HSE06 predicts that LiSc₂RuO₆ (space group P2₁/c) (remark: not the ground state) has a calculated largest Eg near the Fermi energy of 2.081 eV, a calculated energy of the lowest unoccupied state relative to the highest occupied state of 2.081 eV and a maximum local spin moment of 1.828 Bohr magnetons.

HSE06 gives the neutral K vacancy (site 2 of 2) in K₃In₂Br₅ (space group I4/mmm) (30-atom cell) a calculated largest Eg near the Fermi energy of 1.832 eV and a calculated energy of the lowest unoccupied state relative to the highest occupied state of 0.000 eV.

PBE0 predicts that β-CoSO₄ (remark: not the ground state) has a calculated largest Eg near the Fermi energy of 5.600 eV, a calculated energy of the lowest unoccupied state relative to the highest occupied state of 5.600 eV and a maximum local spin moment of 2.699 Bohr magnetons. In the lab, it shows an ordered moment of 3.84 μB (β, for Co, 4.2 K, neutron diffraction).

HSE06 predicts that Fe on the Mn site in MnAlF₅ (space group Cmcm) (1 in 6) has a calculated largest Eg near the Fermi energy of 4.642 eV, a calculated energy of the lowest unoccupied state relative to the highest occupied state of 4.642 eV, a net μ_spin per cell of 29 Bohr magnetons and a maximum local spin moment of 4.399 Bohr magnetons.

r²SCAN0 gives Cd on the Ag site (3-fold site) in Ca₂RuAg₃O₆ (space group C2/m) (1 in 9) (remark: not the ground state; doubtful: the k-mesh, or the interpolation on it, may be too coarse) a calculated largest Eg near the Fermi energy of 1.257 eV and a calculated energy of the lowest unoccupied state relative to the highest occupied state of 0.195 eV.

HSE06 gives the neutral O vacancy (site 5 of 5) in H₄MnPO₅F (space group P1̄) (24-atom cell) a calculated largest Eg near the Fermi energy of 4.884 eV, a calculated energy of the lowest unoccupied state relative to the highest occupied state of 4.884 eV, a net μ_spin per cell of 10 Bohr magnetons and a maximum local spin moment of 4.624 Bohr magnetons.

DD-RSH-CAM gives delafossite AgInO₂ a calculated largest Eg near the Fermi energy of 2.394 eV and a calculated energy of the lowest unoccupied state relative to the highest occupied state of 2.394 eV. Experimentally, it has a band gap of 2.1 eV (3-layer polytype, powder, diffuse reflectance).

MS-B86bl predicts that HgAlSCl (space group P3m1) has a calculated largest Eg near the Fermi energy of 1.747 eV and a calculated energy of the lowest unoccupied state relative to the highest occupied state of 1.747 eV.

DD-PBE0 predicts that Pb on the Zn site in B3 ZnO (12.5% Pb) has a calculated largest Eg near the Fermi energy of 2.220 eV and a calculated energy of the lowest unoccupied state relative to the highest occupied state of 2.220 eV. In the lab, undoped ZnO (zinc blende, F-43m) shows a band gap of 3.27 eV.

r²SCAN+rVV10 gives a neutral Fe-on-Mn antisite defect in Mn₂Cr₃FeO₈ (space group R3̄m) (28-atom cell) (remark: doubtful: the moment doesn't fit the electron count, so bands are partly filled on this k-mesh) a calculated largest Eg near the Fermi energy of 0.973 eV and a calculated energy of the lowest unoccupied state relative to the highest occupied state of 0.000 eV.

HSE06 gives the neutral Se vacancy (site 1 of 3) in a sheet of WMoSSe₃ (36-atom cell) a calculated largest Eg near the Fermi energy of 1.556 eV and a calculated energy of the lowest unoccupied state relative to the highest occupied state of 1.556 eV.

HSE06 gives Cr on the Cd site in stannite Cu₂CdGeSe₄ (1 in 4) a calculated largest Eg near the Fermi energy of 0.851 eV, a calculated energy of the lowest unoccupied state relative to the highest occupied state of 0.851 eV, a net μ_spin per cell of 4 Bohr magnetons and a maximum local spin moment of 3.657 Bohr magnetons. In the lab, undoped Cu2CdGeSe4 (I-42m) shows a band gap of 1.14 eV (powder, external quantum efficiency edge).

r2SCAN predicts that the neutral S vacancy in In₂TeS₄ (space group I4/m) (28-atom cell) has a calculated largest Eg near the Fermi energy of 1.493 eV and a calculated energy of the lowest unoccupied state relative to the highest occupied state of 1.493 eV.

HSE06 predicts that Os on the Ru site in BaRuO₄F (space group C2/m) (1 in 4) (remark: doubtful: the cells may be in different spin or electronic states, so their differences needn't come from the stated change) has a calculated largest Eg near the Fermi energy of 1.977 eV and a calculated energy of the lowest unoccupied state relative to the highest occupied state of 0.835 eV.

DD-r²SCANH gives Cd₃ZnS₃Se (space group Cm) a calculated largest Eg near the Fermi energy of 2.454 eV and a calculated energy of the lowest unoccupied state relative to the highest occupied state of 2.454 eV.

HSE06 predicts that K₂Na₂SSe (space group P4mm) has a calculated largest Eg near the Fermi energy of 3.184 eV and a calculated energy of the lowest unoccupied state relative to the highest occupied state of 3.184 eV.